First-principles data

Measurements on PdTe2 (Cd(OH)2 (C6) type, P-3m1) find a density of 8.3 g/cm³ (single crystal, X-ray density). According to r²SCAN, PdTe2 in Pnnm has a lattice parameter a of 5.529 Å, a lattice constant b of 6.762 Å, a lattice parameter c of 4.156 Å, a theoretical density of 7.730 g/cm^3 and a mean distance to the closest neighbouring atom of 2.762 Å. According to HSE06, MnAu2GeSe4 in I-42m, #121 has a magnetic moment of 0.62 μB/atom. According to PET-OMat-S (machine-learned potential), AgNiHf2 in Fm-3m, #225 has an E_form of -0.10 eV atom⁻¹. According to PET-OMAD-S (machine-learned potential), Ga2Te5 in I4/m, #87 (-1.2% uniaxial strain parallel to [001]) has a cell volume per atom of 29.7 Å³/atom. At the r²SCAN level, La2RbCsO4 in P-6m2, #187 shows a lattice parameter a of 3.751 Å, a lattice parameter c of 13.43 Å, a theoretical density of 5.685 g/cm^3, a mean distance to the closest neighbouring atom of 2.619 Å, a min. Rb–1NN distance of 3.001 Å and a largest Rb–ligand distance in the first coordination shell of 3.001 Å. According to MACE-MPA-0 (machine-learned potential), BaCuSi2P3 in P21/m has a cell volume per atom of 21.9 Å³/atom. In the lab, ZrCr2 (Fd-3m) shows a volume of 15.65 Å³/atom (diffraction). At the r²SCAN level, C15 ZrCr2 in Fd-3m shows a cell volume per atom of 15.0 Å³/atom. According to PET-OMat-S (machine-learned potential), Nb5Hf in C2/m has a cell volume per atom of 18.9 Å³/atom. According to HSE06, Co2WTa3 in Fmm2, #42 ((001) in-plane biaxial strain of -0.75%) has a lowest zone-centre optic mode frequency (negative when imaginary) of 81.83 cm-1. At the PBEsol level, CuMoTi in P4/nmm, #129 ((100) in-plane biaxial strain of -0.75%) shows a density of states within about 0.2 eV of the Fermi energy of 0.523 states/eV per atom, an intraband plasma frequency ω_p (isotropic average) of 4.703 eV, a directionally averaged resistivity–mean free path product of 10.98 10⁻¹⁶ Ω m², a strain-induced change in total energy of 1.658 meV per atom and a direction-averaged in-plane stress σ_ip (positive for tension) of -2.501 GPa. At the r²SCAN level, Cd3Zn4Se7 in R3m (-1% biaxial strain in the (0001) plane) shows a lowest zone-centre optic mode frequency (negative when imaginary) of 20.74 cm-1. According to PBEsol+DMFT, Al2Cu2Ti in I4/mmm, #139 has a largest lasting magnetic moment of any d shell in the paramagnetic regime of 0.503 μ_B, a maximum instantaneous local moment of a d shell of 1.710 μ_B and a quasiparticle mass enhancement of 1.496. At the HSE06 level, Cd3BeS2Te2 in P3m1 (at 6 GPa) shows a lattice parameter a of 4.063 Å, a lattice parameter c of 13.73 Å, a theoretical density of 5.631 g/cm^3, a mean distance to the closest neighbouring atom of 2.390 Å and a ⟨d⟩ from the Be site to its 4 NNs of 2.361 Å. At the rSCAN level, SnNa2GeCl6 in R3, #146 shows a cell volume per atom of 30.0 Å³/atom. According to r²SCAN, cristobalite-type BAsO4 ((110) in-plane biaxial strain of +2.4%) (remark: without LO-TO splitting) has a highest Γ-point phonon frequency of 981 cm-1. According to rev-vdW-DF2, ZrS2 in P63mc (-4.5% biaxial strain in the (0001) plane, other dimensions held) has a strain-induced change in total energy of 50.66 meV per atom and a direction-averaged in-plane stress σ_ip (positive for tension) of -8.656 GPa. At the SCAN+rVV10 level, Si2Se3S in P21 shows an E_form of -0.56 eV atom⁻¹. According to HSE06, InCu2Sn4 in R-3m has a density of states within about 0.2 eV of the Fermi energy of 0.336 states/eV per atom. At the r2SCAN+rVV10 level, Zn3Ni2IrZr3 in P-62m, #189 shows a cell volume per atom of 15.7 Å³/atom. According to r2SCAN+SOC, Li2AgCl3 in Immm has a theoretical direct gap E_g,dir of 3.785 eV. At the SevenNet-l3i5 (machine-learned potential) level, TiWSi3C5 in P3m1, #156 (-2.4% strain along the [11-20] axis, no transverse cell relaxation) (remark: without LO-TO splitting) shows a highest Γ-point phonon frequency of 834 cm-1. At the mBEEF level, NbW3C4 in P-6m2, #187 (remark: doubtful: it includes the strain energy of another functional's geometry) shows an E_form of -0.11 eV atom⁻¹. At the HSE06 level, Na2KCsTe2 in P4mm, #99 shows a theoretical bandgap energy of 2.66 eV. At the OFR2 level, HfTi5Mo2Ga4 in C2/m (+2.4% biaxial strain in the (001) plane) shows a density of states within about 0.4 eV of the Fermi energy of 0.615 states/eV per atom. According to r²SCAN, Zr4CN in I-4m2, #119 has a ρλ figure of merit for c-axis transport of 17.15 10⁻¹⁶ Ω m². According to r²SCAN, CsS in P-6m2, #187 has a lowest zone-centre optic mode frequency (negative when imaginary) of 52.44 cm-1, an average lattice thermal conductivity at room temperature of 0.495 W/mK, a 300 K lattice thermal conductivity (LTC) transverse to the c axis of 0.552 W/mK, a κ_L along the c axis at room temperature of 0.380 W/mK and an orientation-averaged phonon thermal conductivity at room temperature for isotopically pure material of 0.493 W/mK. At the r²SCAN level, AlGaCdSTe2Se in P1, #1 shows an average distance from Te to its 3 nearest neighbors of 2.685 Å. At the PBEsol level, Sn2Zn2PAs3 in C2, #5 (remark: doubtful: the gap is so narrow that the bands may be crossed or inverted) shows a theoretical bandgap energy of 0.10 eV. At the PBEsol level, Au2LiNaF8 in C2/m, #12 (remark: doubtful) shows a directionally averaged hole effective mass (harmonic mean) of 3.434 m0. At the r²SCAN level, Cu2ZrSc3 in P4/mmm, #123 ((001) in-plane biaxial strain of -1.2%) (remark: without LO-TO splitting) shows a highest Γ-point phonon frequency of 213 cm-1. At the PBEsol level, Al7P2As3Sb2 in R3m, #160 (remark: doubtful: the gap is so narrow that the bands may be inverted) shows an electron band mass of 0.33 m0. According to SCAN, Rb3KSe2 in P-4m2 has an E_form of -1.25 eV atom⁻¹.